First-principles data

Within vdW-DF2, Ba1 Ge1 O6 Te1 in #188 is found to have a B_0 of 86 GPa.
ordered Cs0.5K0.5S in #44 was studied in DFT (PBEsol), where its average volume per atom equals 36.8 Å^3/atom.
NiB (nickel boride) in #62 was studied in MACE-MPA-0 (machine-learned potential), where its formation energy per atom equals -0.25 eV/atom. Experiment gives NiB (orthorhombic, Cmcm) a formation enthalpy of -46.4 kJ/mol (298 K).
Within SevenNet-0 (machine-learned potential), FePtNi10 intermetallic in #12 (-1.6% axial strain in the [010] direction) is found to have a wavenumber of the lowest-lying optical phonon at the Brillouin zone centre (negative if imaginary) of 89.07 cm⁻¹.
MgLa2O4 (magnesium lanthanum oxide) in #74 was studied in r2SCAN+D3(BJ)-ATM, where its electron effective mass m* equals 0.52 mₑ.
AlSb in P42/mnm (-0.5% uniaxial strain along [110]) was studied in PET-MAD-S 1.6+D3(BJ) (machine-learned potential), where its mean κ_lat (T = 300 K) equals 15.84 W/mK, its κ_L perpendicular to c at 300 K equals 13.54 W/mK, its c-axis lattice thermal conductivity at 300 K equals 20.44 W/mK and its average lattice thermal conductivity of the isotopically pure crystal at 300 K equals 16.09 W/mK. In the lab, unstrained AlSb (zincblende, F-43m) shows a thermal conductivity of 57 W/(m K) (298 K), a thermal conductivity of 0.56 W/(cm K) (300 K) and a thermal conductivity of 0.56 W/(cm K), or 56 W/(m K) (polycrystal, 300 K, large grain).
Within r2SCAN+D3(BJ), RbNaTeCl6 in P312 (remark: without LO-TO splitting) is found to have a highest phonon wavenumber at q = 0 (without LO–TO splitting) of 281 cm⁻¹.
Al1 B1 N2 in #115 (at p = 7.5 GPa) was studied in r2SCAN meta-GGA, where its average volume per atom equals 7.8 Å^3/atom.
Within PET-OMat-S (machine-learned potential), CuHg2AlSe4 (copper mercury aluminum selenide) in #121 is found to have a formation energy per atom of -0.40 eV/atom.
Within DFT (PBEsol), Ge1 Pd1 Si1 Ti1 in #31 is found to have an average volume per atom of 15.7 Å^3/atom.
LiScSn2O6 (lithium scandium tin oxide) in #146 was studied in DFT-LDA, where its wavenumber of the lowest-lying optical phonon at the Brillouin zone centre (negative if imaginary) equals 173.2 cm⁻¹.
B1 N1 in #42 was studied in DFT-LDA, where its wavenumber of the lowest-lying optical phonon at the Brillouin zone centre (negative if imaginary) equals 729.6 cm⁻¹.
Cs2AlH5 (cesium aluminum hydride) in #123 was studied in DFT (PBEsol) (remark: doubtful), where its reciprocal of the direction-averaged inverse hole effective mass equals 0.866 mₑ.
Within HSE06 hybrid DFT, Zr2CuAl intermetallic in #139 is found to have a density of states N(E) averaged over approximately E_F ± 0.2 eV of 0.459 states/eV per atom and a Fermi velocity averaged over the Fermi surface of 4.077 10⁵ m/s.
Within DFT (PBEsol), Bi1 Cu2 La1 O2 Se2 in #99 (biaxially strained by +1% in the (100) plane) (remark: without LO-TO splitting) is found to have a highest phonon wavenumber at q = 0 (without LO–TO splitting) of 419 cm⁻¹.
ordered Cs1.5Na1.5H2F in #38 was studied in DFT (PBEsol), where its electron effective mass m* equals 1.09 mₑ.
Within r2SCAN meta-GGA, VFe2ZnN (vanadium iron zinc nitride) in #123 (remark: not the ground state; without LO-TO splitting) is found to have a highest phonon wavenumber at q = 0 (without LO–TO splitting) of 708 cm⁻¹.
Within WC, wurtzite AlAs in #186 is found to have an average volume per atom of 22.9 Å^3/atom. When AlAs (F-43m) is measured, the volume is 22.67 Å³/atom (diffraction).
Within DFT (PBEsol), Cu4Ni intermetallic in #12 (lattice fixed to that of Cu4Al) is found to have an intrinsic resistivity at 300 K of 2.8 micro-ohm cm. Experimentally, unstrained Cu0.8Ni0.2 (alloy, Fm-3m) has a resistivity of 26 μΩ cm (295 K, as received).
Within DFT (PBEsol), ordered CdS0.2Te0.8 in #160 is found to have a wavenumber of the lowest-lying optical phonon at the Brillouin zone centre (negative if imaginary) of 20.89 cm⁻¹.
ordered Mg0.4Hg0.2Zn0.4Te in #160 was studied in PET-OMat-S (machine-learned potential), where its c44 equals 12.40 GPa, its Poisson's ratio from the Hill-averaged bulk and shear moduli equals 0.324, its speed of sound (longitudinal, polycrystalline) equals 3.298 km/s, its isotropic aggregate V_S equals 1.684 km/s and its θ_D^el equals 175.2 K.
Within r2SCAN meta-GGA, TiO2 in Pna21 is found to have a theoretical band gap of 3.79 eV. In the lab, TiO2 (phase not stated) shows a band gap of 3.2 eV (bulk).
CoNiAl2 intermetallic in #123 was studied in PET-OMat-S (machine-learned potential), where its average volume per atom equals 11.8 Å^3/atom.
Within DFT (PBEsol), NaCsTe in F-43m is found to have an electron effective mass m* of 0.28 mₑ.
Within TASK, At2 H1 Y1 in #194 is found to have a reciprocal of the direction-averaged inverse hole effective mass of 0.878 mₑ.
Within DFT (PBEsol), ordered Hf0.25Zr0.75Pb2 in #8 is found to have a B_0 of 81 GPa.
Within HSE06 hybrid DFT, ordered Cs0.75Rb0.25NaSe0.5Te0.5 in #107 (remark: doubtful: it includes the strain energy of another functional's geometry) is found to have an enthalpy of mixing ΔH_mix from the P4mm end members Rb2Na2SeTe and Cs2Na2SeTe of 0.618 meV/atom.
Within DFT (PBEsol), InAu2Sb (indium gold antimonide) in #6 (remark: without LO-TO splitting) is found to have a highest phonon wavenumber at q = 0 (without LO–TO splitting) of 142 cm⁻¹.
Within DFT-LDA, SrSb2SnO6 in R3 (remark: doubtful) is found to have a reciprocal of the direction-averaged inverse hole effective mass of 7.306 mₑ.
YGaN2 in P-4m2 (+1% uniaxial strain along [100]) was studied in HSE06 hybrid DFT, where its theoretical smallest direct gap equals 2.865 eV.
Cu2 Ni1 O4 Si1 in #10 (+1.6% axial strain in the [001] direction) was studied in DFT (PBEsol), where its average volume per atom equals 9.9 Å^3/atom.
Within optB88-vdW, MoCu2 in I4/mmm is found to have an average volume per atom of 13.2 Å^3/atom.